First-principles data

Q: What does r²SCAN give for Pd9Ti7Sb9 [C2]?
A: The compression modulus is 118 GPa.

Task: estimate the r2SCAN+rVV10 result for CdMg2Ag2Se4 [R-3m].
Answer: compression modulus 70 GPa

Q: What does r²SCAN give for AlZr2N [P63/mmc]?
A: The compression modulus is 151 GPa.

Task: estimate the r²SCAN result for SrMg2InGaN4 [P42/m].
Answer: compression modulus 119 GPa

Task: estimate the r²SCAN result for Nb2TaCs3O6F6 [Pc].
Answer: compression modulus 57 GPa

Q: What does r²SCAN give for Sn3InNaGe2 [C2]?
A: The compression modulus is 43 GPa.

Q: What does r²SCAN give for Os4Re3Mo [P-6m2]?
A: The compression modulus is 393 GPa.

Task: estimate the PBEsol result for Ti5Cd2C3 [R-3m].
Answer: compression modulus 140 GPa

Task: estimate the r²SCAN result for Th4CHS [Imma].
Answer: compression modulus 86 GPa

Q: What does r2SCAN+U give for Fe4O3F5 [Cmcm]?
A: The compression modulus is 147 GPa.

Task: estimate the r2SCAN+rVV10 result for Be4ZnSe5 [R3m].
Answer: compression modulus 78 GPa

Task: estimate the r²SCAN result for CsGaBr4 (cesium tetrabromogallate) [Pna21].
Answer: compression modulus 9 GPa

Q: What does r2SCAN+rVV10 give for In3AuTe5 [C222]?
A: The compression modulus is 33 GPa.

Task: estimate the r²SCAN result for Pt6Zr3Y2Sb6 [Cm].
Answer: compression modulus 112 GPa

Task: estimate the PBEsol result for MgNb2N3 [P63/mcm].
Answer: compression modulus 279 GPa

Q: What does r²SCAN give for PdLiH2 [I41/amd]?
A: The compression modulus is 91 GPa.

Q: What does r2SCAN+U give for Ta4Cu2O11 [C2/c]?
A: The compression modulus is 189 GPa.

Task: estimate the r2SCAN+rVV10 result for NiSnO3 (nickel stannate) [R-3].
Answer: compression modulus 190 GPa

Q: What does r2SCAN+rVV10 give for Ba3Y2Ge2Se4 [R-3m]?
A: The compression modulus is 53 GPa.

Q: What does r²SCAN give for Bi3InPt4Li [P-6m2]?
A: The compression modulus is 114 GPa.

Q: What does r²SCAN give for SnAuNi4Y5Sb4 [I-4]?
A: The compression modulus is 94 GPa.

Task: estimate the PBEsol result for RuReSi2 [Fm-3m].
Answer: compression modulus 285 GPa

Q: What does r²SCAN give for Zn3AgMg6 [P63mc]?
A: The compression modulus is 54 GPa.

Task: estimate the r2SCAN+U result for CrAc2O6 [C2/c].
Answer: compression modulus 98 GPa

Q: What does r2SCAN+rVV10 give for PtYSe [P4/nmm]?
A: The compression modulus is 106 GPa.

Q: What does r²SCAN give for Pd2Ga2O7 [C2/m]?
A: The compression modulus is 73 GPa.

Task: estimate the r²SCAN result for ZnP2N4 [R-3].
Answer: compression modulus 226 GPa

Experiment gives Au (Fm-3m) a bulk modulus of 173.2 GPa (300 K).
Task: estimate the r²SCAN result for Au (gold) [I-43d].
Answer: compression modulus 136 GPa

Task: estimate the r2SCAN+D4 result for Pt5Te6 [P-31c].
Answer: compression modulus 107 GPa

Q: What does PBEsol give for Nb2Ta13 [P42/mnm]?
A: The compression modulus is 203 GPa.

Measurements on MoTe2 (P21/m) find a bulk modulus of 24 GPa (1T' monoclinic, high-pressure XRD equation of state).
Q: What does r2SCAN+rVV10 give for 1T'-molybdenum ditelluride?
A: The compression modulus is 40 GPa.

Q: What does r2SCAN+D4 give for Cd3Se4 [P-421m]?
A: The compression modulus is 42 GPa.